Calculated properties

Calculations on SrLuCuS₃ (Cmcm, No. 63) with r²SCAN+rVV10 yield a bulk modulus of 67 GPa. With DFT-r2SCAN, we obtain for CaBe(CO3)2 (I-42d) a calculated least direct gap of 5.78 eV. With DFT-r2SCAN, we obtain for ScNiSn (P63/mmc) a volume of 18.2 Å³ per atom. As measured, ScNiSn (Pnma) has a volume of 18.03 Å³/atom (diffraction). With r²SCAN+U, we obtain for Ta₂Mo₂O₁₁ (R3̄m, No. 166) a formation energy of -2.52 eV per atom. Calculations on Li₄Ti₃O₈ (F222, No. 22) (metal: Li, role: cathode) with r²SCAN+U yield a mean voltage with Li down to 1.5 V of 1.75 V, a capacity for Li down to 1.5 V of 34 mAh/g and a change of volume with Li down to 1.5 V of 2 %. Calculations on Rb₂CuInBr₆ (Fm3̄m, No. 225) with HSEsol yield a calculated least direct gap of 0.56 eV, a density of 4.62 g/cm³ and an energy above competing phases of 45 meV/atom. With DFT-HSE06, we obtain for Cs₂KAg₃Sb₂ (R3̄m, No. 166) a calculated least direct gap of 2.01 eV. Calculations on Ti₂FeNiSb₂ (R3m, No. 160) (spin-unpolarized) with DFT-PBE yield a density of 7.25 g/cm³ and a cohesive energy of 4.85 eV/atom.